DFT results

HSE06@PBE gives calcium difluoride [P42/mnm] (at 2.5 GPa) a theoretical minimum direct band gap of 9.266 eV. In the lab, CaF2 (Fm-3m) at ambient pressure shows a smallest direct gap of 12.1 eV (far-UV reflectance).
PBE+D3(BJ) gives B4N3P [Imm2] a theoretical minimum direct band gap of 1.178 eV.
HSE06@PBE predicts that Hf3Sn3N8 [P-6] (at 10 GPa) has a theoretical minimum direct band gap of 2.034 eV.
GLLB-SC gives ordered In0.75Al0.25P [Cm] (-2.4% uniaxial strain along [001]) a theoretical minimum direct band gap of 2.090 eV. In experiments on In0.75Al0.25P (alloy, P63mc), the band gap is 2.05 eV (nanostructure, 300 K, cathodoluminescence).
HSE06@PBE gives monoclinic HfO2 [P21/c] a theoretical minimum direct band gap of 5.948 eV. Measurements on it find a smallest direct gap of 5.61 eV (monoclinic, powder, 300 K, diffuse reflectance).
PBE0 gives ZrSiC2 [R3m] a theoretical minimum direct band gap of 2.398 eV.
HSE06@PBE predicts that K3TaNb2O9 [P4/mmm] (+3.38% shear strain between [001] and [110]) has a theoretical minimum direct band gap of 3.908 eV.
HSE06@PBE predicts that ilmenite NaBiO3 [R-3] (at 6 GPa) has a theoretical minimum direct band gap of 2.763 eV.
GW (G0W0@PBE) gives zincblende boron monophosphide (+2.4% biaxial strain in the (001) plane) a theoretical minimum direct band gap of 3.886 eV. Measurements on BP (F-43m) find a smallest direct gap of 4.25 eV (film, photo- and electroreflectance).
GW (G0W0@PBEsol) gives matlockite-type BaFCl [P4/nmm] a theoretical minimum direct band gap of 7.917 eV.
PBE gives Rb5NaSe3 [P-62m] a theoretical minimum direct band gap of 1.085 eV.
HSE06@PBE gives an isolated sheet of ordered Cd0.5Zn0.5Cl2 (+2% biaxial strain in its plane) a theoretical minimum direct band gap of 5.288 eV.
HSE06@PBE gives GaAl2N3 [P-3m1] (+2.4% biaxial strain in the (10-10) plane) a theoretical minimum direct band gap of 4.945 eV. When GaAl2N3 (alloy, P63mc) is measured, the band gap is 4.87 eV (film, optical transmittance and reflectance).
PBEsol predicts that Mg3CTe [Pm-3m] (+2.4% biaxial strain in the (001) plane) has a theoretical minimum direct band gap of 0.582 eV.
HSE06@PBE gives Ga3PAs2 [P63mc] (+1.6% biaxial strain in the (10-10) plane, other dimensions held) a theoretical minimum direct band gap of 1.293 eV.
HSE06@PBE gives ordered Mg0.375Zn0.625O [C2] a theoretical minimum direct band gap of 3.407 eV.
PBEsol predicts that ScN [P63mc] (on the lattice of InN) has a theoretical minimum direct band gap of 2.850 eV. Experiment gives unstrained ScN (rock-salt, Fm-3m) a smallest direct gap of 2.1 eV.
HSEsol predicts that Cs2PtC2 [P-3m1] has a theoretical minimum direct band gap of 1.909 eV.
HSEsol gives MgCd3Zn2O6 [P3m1] a theoretical minimum direct band gap of 0.810 eV.
HSE06@PBE predicts that ordered NaTa0.5Nb0.5O3 [Amm2] has a theoretical minimum direct band gap of 4.391 eV.
PBEsol gives aluminium nitride [P63/mmc] (-0.75% uniaxial strain along [11-20]) a theoretical minimum direct band gap of 5.054 eV. In the lab, AlN (F-43m) shows a smallest direct gap of 5.93 eV (film, spectroscopic ellipsometry).
PBE predicts that LuYAl2O6 [P-3m1] has a theoretical minimum direct band gap of 3.929 eV.
r²SCAN+D3(BJ) predicts that tetradymite-type Sb2SeTe2 [R-3m] has a theoretical minimum direct band gap of 0.163 eV. Measurements on it find a band gap of 0.34 eV (296 K, optical transmission).
HSE06@PBE predicts that CsAuC2N2 [R-3] has a theoretical minimum direct band gap of 4.312 eV.
PBE predicts that GeSi3 [P3m1] (-1% biaxial strain in the (10-10) plane) has a theoretical minimum direct band gap of 0.513 eV.
PBE+D3(BJ) predicts that PbSnAs2 [R3m] (at 1 GPa) (remark: doubtful: the gap is so narrow that the bands may be crossed or inverted) has a theoretical minimum direct band gap of 0.312 eV.
PBEsol predicts that Sr2TiSnO6 [Fm-3m] has a theoretical minimum direct band gap of 3.196 eV.
HSE03 gives YInN2 [R-3m] a theoretical minimum direct band gap of 2.866 eV.
r²SCAN+D3(BJ) predicts that InS [P63/mmc] (on the lattice of InSe) has a theoretical minimum direct band gap of 0.803 eV. Measurements on unstrained InS (orthorhombic, Pnnm) find a smallest direct gap of 2.58 eV (single crystal, 10 K, optical absorption).
PBE0 predicts that indium gallium zinc oxide [R3m] has a theoretical minimum direct band gap of 3.645 eV. When InGaZnO4 (R-3m) is measured, the band gap is 3.27 eV (powder, optical gap).
PBEsol predicts that Mg2HfSnO6 [P4/mmm] has a theoretical minimum direct band gap of 1.198 eV.
PBEsol gives rocksalt strontium monosulfide [Fm-3m] (+3% uniaxial strain along [001]) a theoretical minimum direct band gap of 2.778 eV. In experiments on unstrained SrS (NaCl type, Fm-3m), the smallest direct gap is 4.83 eV (single crystal, 2 K, direct gap at X point).